DFT results

When Ti₃TaAl₂N₂ (P-3m1) (-0.5% uniaxial strain along [11-20]) is calculated with r2SCAN meta-GGA, the cell volume per atom is 13 A^3/atom.
We ran r2SCAN meta-GGA on HfZr₃Pt₄Pd₈ (I4/mmm) and found that its formation energy is -1.0 eV per atom.
When Mg₃Mn₃Se₂Te₄ (P3m1) is calculated with PBEsol+DMFT, the maximum dynamically screened moment of a d shell in the paramagnetic state is 4.787 μ_B and the largest instantaneous d-shell moment m_inst is 4.809 μ_B.
When Ba₂Sr₂Se₃Te (I4/mmm) (at 8 GPa) is calculated with DFT-LDA, the calculated electronic band gap is 1.3 eV.
We ran HSE06 hybrid DFT on Mo₂Co₅Ni (Amm2) and found that its total magnetic moment per atom is 0.7 Bohr magnetons per atom.
We ran r2SCAN meta-GGA on FePt₃Pd₃ (Cm) (on the lattice of FeCo3Pd3) and found that its total magnetic moment per atom is 0.7 Bohr magnetons per atom.
We ran r2SCAN meta-GGA on ScCuPb (P-62m) (-0.8% biaxial strain in the (10-10) plane) and found that its near-Fermi-level density of states (DOS, window half-width ≈ 0.2 eV) is 0.174 states/eV per atom, its ΔE vs. the undeformed cell is 1.348 meV/atom and its mean in-plane normal stress in the tension-positive convention is -1.243 GPa.
We ran PET-OMat-S (machine-learned potential) on NiCr₂S₄ (Fd-3m) and found that its cell volume per atom is 16 A^3/atom.
We ran GW (G₀W₀@PBE) on Ge₂SeTe (P2₁/m) (remark: doubtful: the k-points may have missed a band edge, or a crossing of bands) and found that its calculated direct band gap is 0.446 eV.
When TaNbO₅ (Pm) is calculated with r2SCAN meta-GGA, the cell volume per atom is 14 A^3/atom.
We ran DFT (PBEsol) on NaLiV₂Se₃S (C2/m) (+3% biaxial strain in the (001) plane) (remark: doubtful: the gap is so narrow that the bands may be inverted) and found that its electron band mass is 0.82 mₑ.
We ran r²SCAN-L on CaSnF₆ (Fm-3m) and found that its cell volume per atom is 19 A^3/atom.
When Zr₂PtIr₃Si₄ (P-4m2) is calculated with HSE06 hybrid DFT, the calculated electronic band gap is 0.0 eV.
When Fe₆O (P-31m) is calculated with r2SCAN meta-GGA, the cell volume per atom is 12 A^3/atom.
When Ir₇RhNi₂ (P3m1) is calculated with PET-OMat-S (machine-learned potential) (remark: without LO-TO splitting), the top zone-centre optical mode is 247 cm-1.
We ran DD-r²SCANH on ZnGa₂SnO₆ (R3) and found that its onset of the high-absorption region (α ≥ 10/μm) is 5.784 eV, its spectral reflectance at 589 nm is 9.235 %, its refractive index at a wavelength of 589 nm is 1.873, its k at 589 nm is 0.000, its refractive index at a wavelength of 193 nm is 2.148 and its k at 193 nm is 0.250.
When AgCuAlInSe₄ (I-4) is calculated with DFT (PBEsol), the C44 is 27.24 GPa, the Poisson's ratio (Hill) is 0.357, the longitudinal wave speed c_L in a polycrystal is 4.073 km s⁻¹, the transverse sound velocity v_t of the polycrystalline aggregate is 1.919 km s⁻¹ and the θ_D^el is 222.6 K.
We ran HSE03 on L10 iron platinum and found that its near-Fermi-level density of states (DOS, window half-width ≈ 0.2 eV) is 0.398 states/eV per atom, its spin polarization near E_F is -46.24 % and its largest local magnetic moment (spin contribution) is 3.365 μ_B. When FePt (P4/mmm) is measured, the ordered moment is 2.8 μB (for Fe, by neutron diffraction, on a bulk sample).
When Ga4P3As (I-42m) is calculated with PET-OMat-S (machine-learned potential), the formation energy is -0.4 eV per atom.
When Co3PtNi4 (Cm) is calculated with HISS, the total magnetic moment per atom is 1.2 Bohr magnetons per atom.
When CsTmO₂ (R-3m) is calculated with MACE-MPA-0 (machine-learned potential), the C44 is 28.56 GPa, the Poisson's ratio (Hill) is 0.261, the longitudinal wave speed c_L in a polycrystal is 4.346 km s⁻¹, the transverse sound velocity v_t of the polycrystalline aggregate is 2.473 km s⁻¹ and the θ_D^el is 310.5 K.
When ScB12 (Fm-3m) (at 1.5 GPa) is calculated with MACE-MPA-0 (machine-learned potential), the cell volume per atom is 8 A^3/atom. As measured, ScB12 (Fm-3m) at ambient pressure has a volume of 7.80 Å³/atom (diffraction).
When KCrS₂O₈ (P-3) is calculated with PBEsol+DMFT, the maximum dynamically screened moment of a d shell in the paramagnetic state is 2.937 μ_B and the largest instantaneous d-shell moment m_inst is 3.070 μ_B.
When Mg₂MnPN₄ (Fmm2) is calculated with r²SCAN-L, the calculated electronic band gap is 0.3 eV.
We ran DFT (PBEsol) on CeCu₂Si₂ (I4/mmm) (at 8 GPa) and found that its cell volume per atom is 15 A^3/atom. When CeCu2Si2 (I4/mmm) at ambient pressure is measured, the volume is 16.59 Å³/atom (198 K, diffraction).
When PbHg₃SSe₃ (P3m1) (-4.5% biaxial strain in the (0001) plane) is calculated with HSE06 hybrid DFT, the cell volume per atom is 29 A^3/atom.
When B2 MnPd (-1% biaxial strain in the (111) plane) is calculated with r2SCAN meta-GGA (remark: not the ground state), the total magnetic moment per atom is 2.3 Bohr magnetons per atom.
We ran DFT (PBEsol) on MnCoPdAu₆ (Cm) and found that its cell volume per atom is 16 A^3/atom.
When Cs2SnGeI6 (R3m) (-2% uniaxial strain along [11-20]) is calculated with rev-vdW-DF2, the calculated direct band gap is 0.276 eV. In experiments on Cs2SnGeI6 (alloy, R3m), the band gap is 1.5 eV (film, optical absorption).
When inverse perovskite Sc₃InN (at 1.5 GPa) is calculated with DFT (PBEsol), the cell volume per atom is 17 A^3/atom. In the lab, Sc3InN (Pm-3m) at ambient pressure shows a volume of 17.60 Å³/atom (diffraction).
We ran r2SCAN meta-GGA on BaRuPF (P4/nmm) (+2% uniaxial strain along [100]) and found that its cell volume per atom is 20 A^3/atom.
When Ni5Ag2Sn (I4/mmm) is calculated with r2SCAN meta-GGA (remark: doubtful: it includes the strain energy of another functional's geometry), the formation energy is 0.1 eV per atom.